DFT results

Calculations on Cu2MnGaSe4 (space group I-4, #82) (+0.8% biaxial strain parallel to (001)) with DFT-PBE yield a density of electronic states g(E) within roughly 0.2 eV on either side of the Fermi level of 0.350 states/eV per atom, a spin polarisation of the electronic states near the Fermi level of 99.16 %, a largest atomic spin magnetic moment of 3.938 μ_B, a strain energy per atom of 0.513 meV/atom and a ⟨σ∥⟩ (tension positive) of 0.446 GPa. Calculations on MnLi2Sn (space group Fm-3m, #225) with PW91 yield a density of electronic states g(E) within roughly 0.2 eV on either side of the Fermi level of 0.514 states/eV per atom, an average Fermi velocity of 4.994 10⁵ m/s, a spin polarisation of the electronic states near the Fermi level of -43.88 % and a largest atomic spin magnetic moment of 4.145 μ_B. Calculations on Pd2SnGe (space group Pmn21, #31) (uniaxial [100] strain of -2%) with revPBE yield a density of electronic states g(E) within roughly 0.2 eV on either side of the Fermi level of 0.249 states/eV per atom. With vdW-DF-cx, we obtain for Ta (space group Im-3m, #229) a density of electronic states g(E) within roughly 0.2 eV on either side of the Fermi level of 1.308 states/eV per atom, an average Fermi velocity of 6.152 10⁵ m/s, a polycrystalline shear modulus in the Voigt-Reuss-Hill approximation of 64.17 GPa, an E_Hill of 174.6 GPa, a C11 of 285.8 GPa and a C12 of 170.2 GPa. Experiment gives it a shear modulus of 69 GPa (0 K), a Young's modulus of 186 GPa (bulk), a C11 of 260.23 GPa (cubic, single crystal, 298 K) and a C12 of 157.4 GPa (single crystal, 300 K). Calculations on Li4VH4 (space group I4/m, #87) with DFT (LDA) (remark: not the ground state) yield a density of electronic states g(E) within roughly 0.2 eV on either side of the Fermi level of 0.106 states/eV per atom, a spin polarisation of the electronic states near the Fermi level of -86.69 % and a largest atomic spin magnetic moment of 2.205 μ_B. Calculations on NiAs-type SnCu with DFT-PBEsol yield a density of electronic states g(E) within roughly 0.2 eV on either side of the Fermi level of 0.311 states/eV per atom and an average Fermi velocity of 11.53 10⁵ m/s. With DFT-PBEsol, we obtain for MoWP2I2 (space group P-6m2, #187) (under 4 GPa pressure) a density of electronic states g(E) within roughly 0.2 eV on either side of the Fermi level of 0.552 states/eV per atom. Calculations on Pd with DFT (r2SCAN) yield a density of electronic states g(E) within roughly 0.2 eV on either side of the Fermi level of 2.062 states/eV per atom and an average Fermi velocity of 2.893 10⁵ m/s. Calculations on PbTiTe3 (space group Amm2, #38) with DFT (LDA) (remark: doubtful) yield a density of electronic states g(E) within roughly 0.2 eV on either side of the Fermi level of 0.461 states/eV per atom. Calculations on SbMoN (space group P4/nmm) with DFT (LDA) yield a density of electronic states g(E) within roughly 0.2 eV on either side of the Fermi level of 0.284 states/eV per atom. Calculations on Cr2Fe2C (space group P4/mmm, #123) (uniaxial [001] strain of +2%) with DFT-PBEsol (remark: doubtful: the average over energy may be far from the value at the Fermi level itself, and can even change the other way) yield a density of electronic states g(E) within roughly 0.2 eV on either side of the Fermi level of 0.885 states/eV per atom. With AM05, we obtain for Ca2ZrTaO6 (space group P4/mmm, #123) a density of electronic states g(E) within roughly 0.2 eV on either side of the Fermi level of 0.189 states/eV per atom.